HSE06 predicts that a neutral vacant N site in Al₄NP₃ in #38 (32-atom cell) has a calculated widest gap near the Fermi level of 0.852 eV and a calculated gap between filled and empty levels of 0.000 eV.

evGW@r2SCAN predicts that a W substitutional on Si in chalcopyrite MgSiP₂ in #122 (1 in 10) has a calculated widest gap near the Fermi level of 1.531 eV and a calculated gap between filled and empty levels of 0.441 eV. When undoped MgSiP2 (chalcopyrite, I-42d) is measured, the band gap is 2.34 eV (UV-vis-NIR transmittance).

HSEsol+SOC predicts that a neutral vacant Mo site in ordered W₀.₅Mo₀.₅Se₂ in #160 (24-atom cell) has a calculated widest gap near the Fermi level of 0.548 eV and a calculated gap between filled and empty levels of 0.052 eV. Measurements on W0.5Mo0.5Se2 (monolayer, P63/mmc) find an optical gap of 1.63 eV (monolayer, 12 K, photoluminescence).

DD-RSH-CAM gives TaYN₂O in #26 a calculated widest gap near the Fermi level of 4.000 eV and a calculated gap between filled and empty levels of 4.000 eV. Measurements on TaYN2O (alloy, Pnma) find a band gap of 2.1 eV (diffuse reflectance).

evGW@r2SCAN predicts that In4Al3P5Sb2 in Cm has a calculated widest gap near the Fermi level of 1.249 eV and a calculated gap between filled and empty levels of 1.249 eV.

HSE06 gives a neutral native P interstitial in NaK₃P₂O₆F₂ in #164 (42-atom cell) a calculated widest gap near the Fermi level of 2.175 eV, a calculated gap between filled and empty levels of 1.938 eV, a net spin moment of the cell of 1 μB and a largest spin moment on one atom of 0.104 μB.

r2SCAN+D3(BJ) predicts that ordered AlAs₀.₂₅Sb₀.₇₅ in #156 has a calculated widest gap near the Fermi level of 0.714 eV and a calculated gap between filled and empty levels of 0.714 eV.

HSE06 gives Cu substituting for Ca in CaSn2Se3 in C2/m (1 in 5) a calculated widest gap near the Fermi level of 0.761 eV and a calculated gap between filled and empty levels of 0.000 eV.

HSE06 gives N substituting for O (site 1 of 3) in Ca2AlTaO6 in P21/c (1 in 24) a calculated widest gap near the Fermi level of 2.712 eV, a calculated gap between filled and empty levels of 2.257 eV, a net spin moment of the cell of 1 μB and a largest spin moment on one atom of 0.650 μB.

HSE06 predicts that Y substituting for Hf (site 1 of 2) in Hf3GeO8 in P2/m (1 in 6) has a calculated widest gap near the Fermi level of 2.346 eV, a calculated gap between filled and empty levels of 2.020 eV, a net spin moment of the cell of 1 μB and a largest spin moment on one atom of 0.850 μB.

HSE06 gives a neutral Hf antisite on the Na site (site 1 of 2) in Na₂GeHfSe₄ in #10 (32-atom cell) a calculated widest gap near the Fermi level of 1.218 eV and a calculated gap between filled and empty levels of 0.000 eV.

evGW@r2SCAN predicts that As substituting for Ta in M'-YTaO4 in P2/c (1 in 4) has a calculated widest gap near the Fermi level of 6.708 eV and a calculated gap between filled and empty levels of 6.708 eV. In experiments on YTaO4 (P2/c), the optical gap is 5.1 eV (at an unstated temperature, from absorption and luminescence, on a powder).